DFT results

At the PET-OMat-S (machine-learned potential) level, GeSiCSn (space group Pm) (-1.5% biaxial strain in the (010) plane) shows an atomic volume of 18.5 A^3/atom.
According to GGA-PBE, B2 nickel monoaluminide (space group Pm-3m) has an atomic volume of 12.1 A^3/atom. In experiments on it, the volume is 11.96 Å³/atom (diffraction).
At the PET-OMat-S (machine-learned potential) level, Ni3PtGeSi3 (space group Pm) (+1% biaxial strain in the (001) plane) shows an atomic volume of 13.5 A^3/atom.
At the GGA-PBE level, PdTi2TaSi4 (space group Pmmm) shows an atomic volume of 15.0 A^3/atom.
According to PBE+D3(BJ), WReS2Se2 (space group P-6m2) (+2% uniaxial strain along [1-100]) has an atomic volume of 18.3 A^3/atom.
According to GGA-PBEsol, SnTi2O6 (space group C2) has an atomic volume of 18.6 A^3/atom.
According to r²SCAN, indium(III) phosphide (InP) has an atomic volume of 25.7 A^3/atom. In experiments on it, the volume is 25.41 Å³/atom (diffraction).
At the GGA-PBE level, perovskite yttrium chromite (-2% biaxial strain in the (100) plane) (remark: not the ground state) shows an atomic volume of 10.9 A^3/atom.